DFT results

compound, symmetry, case, functional, remark, result, experiment
SrHfSb6, Cm, at 6 GPa, LAK, -, DOS within ~0.2 eV of E_F 0.411 states/eV per atom, -
Co2ZrSi6, P-3m1, -, PBE, -, formation enthalpy -0.46 eV atom⁻¹, -
Rb2SbBr6 (rubidium hexabromoantimonate(IV)), Fm-3m, (001)-plane biaxial strain: -2%, PBEsol, -, V/N 32.6 Å3/atom, unstrained Rb2SbBr6 (I41/amd): volume 34.54 Å³/atom (diffraction)
PbMgSSe, P3m1, -, PBE+D3(BJ), -, theoretical band gap 0.38 eV, -
ordered Mg0.5Zn0.5O, P3m1, (0001)-plane biaxial strain: +3%, HSE06@PBE, -, theoretical minimum direct energy gap 3.001 eV, "Mg0.5Zn0.5O (alloy, P63mc): band gap 4.5 eV (film)"
Ir3Ni3Cd8, C2/m, -, SevenNet-0 (machine-learned potential), -, bulk modulus K 92 GPa, -
SbMoN, P4/nmm, -, LDA, doubtful: it includes the strain energy of another functional's geometry, formation enthalpy 0.31 eV atom⁻¹, -
ordered Cd0.5Zn0.5P2, F222, -, PBE, without LO-TO splitting, highest Γ-point phonon frequency 441 1/cm, -
SnGe3Si2N8, Pm, (001)-plane biaxial strain: +1.6%, CHGNet 0.3.0 (machine-learned potential), -, strain-induced change in total energy 4.192 meV per atom; average of the two in-plane principal stresses (tension taken as positive) 3.186 GPa, -
rock-salt lutetium monosulfide, Fm-3m, (110)-plane biaxial strain: -3%, rSCAN, -, V/N 18.6 Å3/atom, unstrained LuS (Fm-3m): volume 18.82 Å³/atom (diffraction)
Zn3Ge2, P4/mbm, -, MACE-MPA-0 (machine-learned potential), without LO-TO splitting, highest Γ-point phonon frequency 184 1/cm, -
B20 NiSi, P213, -1.5% uniaxial strain along [111], MACE-MPA-0 (machine-learned potential), -, strain-induced change in total energy 1.457 meV per atom; uniaxial stress (tension positive) -2.780 GPa, -
InGa4Sb5, I-4m2, -, revPBE, -, V/N 32.1 Å3/atom, -
Ba2CoS2Br2, I4/mmm, spins alternating (001) planes, PBE, doubtful, net magnetization 0.00 μB per atom, -
LiCu3O8, Amm2, -, r2SCAN, -, DOS within ~0.4 eV of E_F 0.605 states/eV per atom, -
PdSi (palladium monosilicide), P213, -, PW91, -, DOS within ~0.2 eV of E_F 0.321 states/eV per atom, -
HgZnSeTe, R3m, (10-10)-plane biaxial strain: -3%, PBEsol, -, strain-induced change in total energy 11.97 meV per atom; average of the two in-plane principal stresses (tension taken as positive) -2.202 GPa, -
Cu2Al3, P-3m1, +1.6% biaxial strain in the (0001) plane, PET-OMat-S (machine-learned potential), -, lowest zone-center optical phonon frequency (negative if imaginary) 102.6 1/cm, -
PtGe3Se3Te, P4/mmm, +1% uniaxial deformation along [110], PBEsol, doubtful, DOS within ~0.2 eV of E_F 0.250 states/eV per atom, -
Ta2CrC3, Immm, (001)-plane biaxial strain: +1%, PBEsol, -, lattice parameter a 3.128 angstrom; lattice parameter b 4.415 angstrom; cell length c 9.093 angstrom; ρ 11.90 g/cm3; average nearest-neighbor distance ⟨d_NN⟩ 2.154 angstrom; shortest Ta–X distance (X in the first shell) 2.168 angstrom, -
Sr2HfTiO6, Pmm2, +2% uniaxial strain along [010], PBEsol, -, strain-induced change in total energy 4.247 meV per atom; uniaxial stress (tension positive) 5.399 GPa, -
HgZn5S6, Pm, -, PBEsol, -, V/N 20.2 Å3/atom, -
Rb2Ni3MnF12, R-3m, -, r2SCAN, -, net magnetization 0.50 μB per atom, -
KYBiTaO6, P4mm, same cell size and shape as KLaBiTaO6, LAK, -, theoretical minimum direct energy gap 2.548 eV, -
HfS2, P21/c, -, HSE06@PBE, -, theoretical minimum direct energy gap 2.137 eV, -
Cd3In2GeO8, Cm, -, revPBE+D3(BJ), -, theoretical band gap 0.42 eV, -
WSTe, R3m, -, PBE+D3(BJ), -, formation enthalpy -0.46 eV atom⁻¹, -
CaHfCo5Ni5, Cmm2, -, PBE, -, net magnetization 0.67 μB per atom, -
ordered Hf0.5Zr0.5O2, I41/a, -, PBE, -, ρ 8.075 g/cm3; average nearest-neighbor distance ⟨d_NN⟩ 2.074 angstrom; lattice parameter a 5.108 angstrom; cell length c 10.52 angstrom; average nearest-neighbor distance at the 4-coordinate Zr site 2.073 angstrom, -
Mo4SSeTe6, -, "sheet, +3% biaxial strain in its plane", vdW-DF-cx, -, theoretical band gap 0.00 eV, -
MgCu4S4Se, R3m, -, PET-OMat-S (machine-learned potential), -, C44 8.84 GPa; ν (Hill average) 0.412; polycrystalline P-wave velocity 4.622 km/s; shear sound speed (polycrystalline) 1.785 km/s; Debye temperature (elastic) 224.7 K, -
GaAlO3, R3c, -, PBEsol, -, lowest zone-center optical phonon frequency (negative if imaginary) 189.2 1/cm; average ε_∞ 3.801, -